Simulation summary

MgSbSe₂I (C2/m), uniaxially strained by +1.6% along [100] by HISS -> calculated Eg^dir 2.223 eV
SrAgSb (P6̄m2) by MACE-MPA-0 (machine-learned potential) -> stiffness matrix element C44 18.29 GPa, Poisson's ratio (Voigt–Reuss–Hill average) 0.253, polycrystalline longitudinal elastic wave velocity vl 3.327 km s⁻¹, shear sound speed (polycrystalline) 1.913 km s⁻¹, elastic Debye temperature θD 204.1 K [measured: SrAgSb (P63/mmc): longitudinal speed of sound 3.803 km/s (polycrystal, 295 K, ultrasonic pulse), transverse speed of sound 2.236 km/s (polycrystal, 295 K, ultrasonic pulse), Debye temperature 243 K (polycrystal, from elastic constants, from room-temperature ultrasonic sound velocities)]
AgPd (I4₁/amd) by LDA (VWN) (remark: doubtful) -> average band velocity magnitude at EF 4.471 10⁵ m/s
Fe₃GaSi₂ (P6/mmm) by PBEsol -> formation enthalpy -0.40 eV per atom
brownmillerite-type Ca₂Al₂O₅ by PET-OMat-S (machine-learned potential) -> atomic volume 11.6 Å3/atom
V5MoN6 (P-62m) by r²SCAN -> crystallographic density Dx 6.874 g/cc, mean nearest-neighbour distance 2.065 angstrom, cell parameter a 4.773 angstrom, length of lattice vector c 5.321 angstrom, ⟨d⟩ from the V site to its 6 NNs 2.069 angstrom
ZrW₂N₃ (R32) by r²SCAN -> formation enthalpy -0.79 eV per atom
C54-TiSi₂ by PBEsol (remark: without LO-TO splitting) -> highest phonon wavenumber at q = 0 (without LO–TO splitting) 440 cm^-1